| Compound | Space group | System | Method | Remark | Result | expt. |
|---|---|---|---|---|---|---|
| Ga2AlB2N5 | Imm2 | - | r2SCAN+rVV10 | - | computed smallest direct gap 3.419 eV | - |
| GaAl2N3 | P3m1 | at 4.5 GPa | LDA | - | computed smallest direct gap 3.229 eV | GaAl2N3 (alloy, P63mc): band gap 4.87 eV (film, optical transmittance and reflectance) |
| SnSi5C6 | No. 21 | - | r2SCAN+rVV10 | doubtful: it includes the strain energy of another functional's geometry | formation energy -0.13 eV/atom | - |
| HfW2MoSi4 | Pm | - | MACE-MPA-0 (machine-learned potential) | - | formation energy -0.24 eV/atom | - |
| LaRhSiN | No. 129 | - | PBEsol | without LO-TO splitting | highest zone-center phonon frequency 776 cm-1 | - |
| NiRu3Cu8 | No. 164 | - | PBEsol | - | computed band gap 0.00 eV | - |
| HfSnO4 | No. 113 | - | PET-OMAD-S (machine-learned potential) | - | mean lattice thermal conductivity at 300 K 16.82 W/(m K); lattice thermal conductivity across the c axis at 300 K 15.28 W/(m K); lattice thermal conductivity along the c axis at 300 K 19.91 W/(m K); mean lattice thermal conductivity at 300 K with a single isotope of each element 17.07 W/(m K) | - |
| CsLaTe2 | No. 160 | - | MACE-MPA-0+D3(BJ) (machine-learned potential) | - | elastic constant C44 14.47 GPa; Poisson's ratio (Hill average) 0.270; longitudinal speed of sound in a polycrystal 2.988 km/s; transverse speed of sound in a polycrystal 1.678 km/s; elastic Debye temperature 159.1 K | - |